ordered SrS<sub>0.5</sub>Se<sub>0.5</sub> (R3m) was studied in PBEsol, where its computed band gap equals 2.24 eV.
Within HSE06, Ba1 F6 Ti1 (R-3m) is found to have a computed band gap of 6.71 eV.
Within PBEsol, Zn2SbTe (Amm2) is found to have a volume of 22.3 Å³/atom.
Mg4 Pb1 Se1 Te4 (I4/mmm) was studied in PET-MAD-S 1.6 (machine-learned potential), where its energy of formation equals -0.93 eV/atom.
As2 Cs1 Ta1 (I-42d) was studied in HSE06 (remark: without LO-TO splitting), where its top optical phonon equals 325 cm-1.
Within HSE06, ordered Cd<sub>0.8</sub>Zn<sub>0.2</sub>Se<sub>0.2</sub>Te<sub>0.8</sub> (I-4m2) ((001) plane strained biaxially by -0.75%) is found to have a strain normal to the (001) plane of 0.945 %.
Within WC, Cl1 H1 Tl1 (I4/mmm) is found to have an elastic constant C44 of -0.39 GPa.
Within HISS+SOC, ordered In<sub>0.75</sub>Ga<sub>0.25</sub>As (Pmm2) is found to have a computed smallest direct gap of 0.687 eV. In experiments on In0.75Ga0.25As (alloy, F-43m), the band gap is 0.57 eV (13 K, photoluminescence).
Cu1 P1 S1 Si1 (R3m) was studied in PBEsol, where its elastic constant C44 equals 43.59 GPa, its Poisson's ratio (Hill average) equals 0.298, its longitudinal speed of sound in a polycrystal equals 6.635 km/s, its transverse speed of sound in a polycrystal equals 3.561 km/s and its elastic Debye temperature equals 456.8 K.
Within WC, FeB-type ZrSi is found to have an energy of formation of -1.02 eV/atom. Experimentally, it has a formation enthalpy of -37 kcal/mol (FeB type, 298 K).
SnPbBe2SeTe3 (Pm) was studied in HSE06, where its mean distance from the Be site to its 4 nearest neighbours equals 2.439 Å.
Within r2SCAN, Y2Ir2Cu (Immm) is found to have an electron-phonon coupling constant λ of 0.484 and an electrons' mean free path at 300 K of 5.133 nm.